{"compound": "HfTiC2", "space_group": "R-3m", "system": "interstitial N", "method": "DFT (r2SCAN)", "M_tot(host cell + one N atom) − M_tot(host cell) [μB]": 0.00}
{"compound": "Cu2HgSnSe2S2", "space_group": "C2, #5", "system": "Mg in an interstitial position", "method": "the study of a defect (r2SCAN, against HSE06's band edges)", "ΔEf of the defect at midgap under optimal growth conditions for its formation [eV]": 1.54, "formation energy of the interstitial with the Fermi level at midgap, referenced to the pure element [eV]": -1.12}
{"compound": "AgC4N3", "space_group": "Ima2, #46", "method": "HSE06+D3", "theoretical smallest valence-to-conduction band separation at the same k-point [eV]": 4.89, "theoretical band gap including spin-orbit coupling [eV]": 4.83, "density ρ [g/cm^3]": 2.66, "signed distance to the hull of all other phases (positive above) [meV per atom]": 572}
{"compound": "HgCd2Se3", "space_group": "Cc", "method": "DFT (r2SCAN)", "volume [Å³/atom]": 29}
{"compound": "KSmO2", "space_group": "R-3m, #166", "method": "DFT (r2SCAN)", "remark": "4f moments left out", "magnetic moment per atom [μB per atom]": 0.0}
{"compound": "Gd2AsI2", "space_group": "P-3m1, #164", "system": "(0001) facet", "method": "r2SCAN+rVV10", "E_vac − EF [eV]": 4.0}
{"compound": "Bi3SnS6", "space_group": "Cmc21, #36", "system": "(021) facet", "method": "r2SCAN+rVV10", "E_surf [J m-2]": 0.4}
{"compound": "Zn2AlO2N", "space_group": "Cc, #9", "system": "(33-1) facet", "method": "DFT (r2SCAN)", "E_surf [J m-2]": 1.7}
{"compound": "Ba2GeTe2Se2", "space_group": "P21/m, #11", "system": "(101) facet", "method": "r2SCAN+rVV10", "E_surf [J m-2]": 0.4}
{"compound": "Ba2LuNbO6", "space_group": "Fm-3m, #225", "system": "neutral O vacancy", "method": "DFT (r2SCAN)", "vacancy-induced change in total magnetic moment [μB]": 0.00}
{"compound": "KPt4Si4", "space_group": "I422, #97", "method": "DFT (r2SCAN)", "heat of formation [eV per atom]": -0.8}
{"compound": "Ni2PtSi4", "space_group": "R-3m, #166", "method": "DFT (r2SCAN)", "shear elastic modulus [GPa]": 74, "Young's modulus (Y) [GPa]": 195}
{"compound": "Ag2CdSiS4", "space_group": "I-42m, #121", "method": "hybrid DFT (HSE06)", "theoretical smallest valence-to-conduction band separation at the same k-point [eV]": 2.29, "theoretical band gap including spin-orbit coupling [eV]": 2.15, "experimental value": "Ag2CdSiS4 (Pmn21): band gap 2.56 eV (powder, diffuse reflectance)"}
{"compound": "Y4TiN5", "space_group": "I4/mmm, #139", "system": "(112) facet", "method": "DFT (r2SCAN)", "E_surf [J m-2]": 1.1}
{"compound": "AgMnF5", "space_group": "C2/c", "method": "DFT (r2SCAN)", "heat of formation [eV per atom]": -2.3}
{"compound": "HfTa3C4", "space_group": "Cmmm, #65", "method": "DFT (r2SCAN)", "heat of formation [eV per atom]": -0.8}
{"compound": "HfNiAl", "space_group": "P-62m, #189", "method": "DFT (r2SCAN)", "density ρ [g/cm^3]": 9.51, "signed distance to the hull of all other phases (positive above) [meV per atom]": -65, "cohesive energy of the solid [eV per atom]": 5.57, "DOS(EF) [per eV per atom]": 0.33}
{"compound": "BaAl3Si", "space_group": "I4mm", "method": "DFT (PBEsol)", "magnetic moment per atom [μB per atom]": 0.0}
{"compound": "NaCeFe4As4", "space_group": "Cmmm, #65", "method": "DFT (r2SCAN)", "bulk modulus B [GPa]": 62}
{"compound": "Ca4Ni3C4N", "space_group": "C2/m, #12", "method": "DFT (r2SCAN)", "remark": "the magnetic order is undecided", "magnetic moment per atom [μB per atom]": 0.0}
{"compound": "Sr2NiTeO6", "space_group": "P-1", "system": "(010) surface", "method": "DFT (r2SCAN)", "E_surf [J m-2]": 1.2}
{"compound": "Mg2SnSiP4", "space_group": "I-4, #82", "method": "DFT (r2SCAN)", "static relative permittivity εr screening a point charge": 10.5}
{"compound": "Rh2Te3", "space_group": "R-3c, #167", "method": "DFT (r2SCAN)", "heat of formation [eV per atom]": -0.4}
{"compound": "Ba3HfSn12O16", "space_group": "Pm, #6", "method": "hybrid DFT (HSE06)", "theoretical band gap [eV]": 0.5}
{"compound": "V3SeCl7", "space_group": "P63mc, #186", "system": "(10-11) facet", "method": "DFT (r2SCAN)", "E_surf [J m-2]": 0.3}
{"compound": "KSnTe2", "space_group": "I4/mcm, #140", "method": "r2SCAN+rVV10", "shear elastic modulus [GPa]": 8, "Young's modulus (Y) [GPa]": 22}
{"compound": "La7Ge3", "space_group": "P63mc, #186", "method": "DFT (r2SCAN)", "heat of formation [eV per atom]": -0.7}
{"compound": "zircon ScVO4", "system": "start: r²SCAN", "method": "GW (G0W0@r2SCAN)", "theoretical band gap [eV]": 4.7, "experimental value": "optical gap 3.49 eV (77 K, lowest band of the luminescence excitation spectrum)"}
{"compound": "CuAu-type In0.5Ga0.5As", "method": "r2SCAN+rVV10", "bulk modulus B [GPa]": 66}
{"compound": "Mg2RhCu3", "space_group": "R-3m, #166", "system": "pH: 7", "method": "a Pourbaix diagram (r2SCAN, with tabulated energies of ions and oxides)", "thermodynamic driving force for aqueous decomposition at pH 7 and a potential of −0.5 V [eV per atom]": 0.930, "fraction of atoms, not counting oxygen and hydrogen, that pass into solution or the gas phase at pH 7 and a potential of −0.5 V [%]": 33, "V(O-containing solid products)/V(parent) at pH 7, E = −0.5 V": 0.00}
{"compound": "La3CdO", "space_group": "Imma, #74", "method": "r2SCAN+rVV10", "shear elastic modulus [GPa]": 34, "Young's modulus (Y) [GPa]": 87}
{"compound": "BaMo(PO4)2", "space_group": "C2/m, #12", "method": "hybrid DFT (HSE06)", "maximum local magnetic moment [μB]": 1.06, "μ_0M_s [T]": 0.00, "lowest energy among non-FM spin configurations, referenced to FM [meV per magnetic atom]": -7, "experimental value": "ordered moment 1.42 μB (monoclinic yavapaiite-type, for Mo, 1.5 K, neutron powder diffraction)"}